DFT results

Compound; Symmetry; System; Method; Remark; Result; lab value
GeWSe₄; P2/m; -; rev-vdW-DF2; -; DOS near E_F (about ±0.2 eV) 0.395 states/eV per atom; -
Pb2ZrNbO6; P4mm; +2.4% biaxial strain in the (001) plane; r²SCAN; -; cell volume per atom 15 Å³/atom; -
MgLa₂TiO₆; P4/mmm; -; SevenNet-l3i5 (machine-learned potential); -; cell volume per atom 12 Å³/atom; MgLa2TiO6 (P21/c): volume = 12.10 Å³/atom (diffraction)
SnSi₁₁; C222; -; PBEsol; -; DOS near E_F (about ±0.4 eV) 0.365 states/eV per atom; -
LiSbO₂; Pmma; +3% biaxial strain parallel to (001), zero out-of-plane strain; PBE; -; average in-plane normal stress (+ tensile, − compressive) 4.926 GPa; -
Co₂NiCu; Pmm2; -3.6% equibiaxial strain in (001); r²SCAN; -; "DOS near E_F (about ±0.2 eV) 0.870 states/eV per atom; mean Fermi velocity ⟨v_F⟩ 3.082 10⁵ m/s; spin polarization P close to the Fermi level -68.99 %; largest atomic spin magnetic moment 1.886 Bohr magnetons; energy relative to the unstrained structure 32.92 meV atom⁻¹; average in-plane normal stress (+ tensile, − compressive) -13.68 GPa"; -
In₂AlGaMg₂O₈; Pm; under uniaxial strain of +1% in the [001] direction; PBE; -; "first-shell In bond distance (max.) 2.247 Å; mean strain normal to the load axis -0.296 %"; -
MnFeCo; I4mm; -; PBE; -; "DOS near E_F (about ±0.4 eV) 1.411 states/eV per atom; largest atomic spin magnetic moment 1.816 Bohr magnetons"; -
HfZr2TiN4; Imma; Imma order with 62% unlike pairs; LDA; -; DOS near E_F (about ±0.4 eV) 0.383 states/eV per atom; -
HgZnSSe; R3m; at p = 4 GPa; Stillinger-Weber (force field); without LO-TO splitting; highest-frequency Γ mode without LO–TO splitting 449 1/cm; -
Sn₃SiO₈; R3̄; -; PBE; -; theoretical E_g^dir 1.060 eV; -
KLiTe; P4/nmm; +3% equibiaxial strain in (001); rev-vdW-DF2; doubtful; directional harmonic mean hole mass ⟨1/m_h*⟩⁻¹ 0.532 m_e; -
TiTaCu₂; Pmm2; -; optB86b-vdW; -; "DOS near E_F (about ±0.2 eV) 0.671 states/eV per atom; mean Fermi velocity ⟨v_F⟩ 3.752 10⁵ m/s"; -
WSSe; -; sheet, +1.5% biaxial strain in its plane; SCAN; -; "energy relative to the unstrained structure 6.993 meV atom⁻¹; avg. in-plane σ_2D (tension > 0) 2.474 N/m"; -
Sr2FeVO6; I4/m; -; r²SCAN; -; largest atomic spin magnetic moment 4.050 Bohr magnetons; -
AgCu₂Sn; F4̄3m; -; MACE-MPA-0 (machine-learned potential); without LO-TO splitting; highest-frequency Γ mode without LO–TO splitting 155 1/cm; -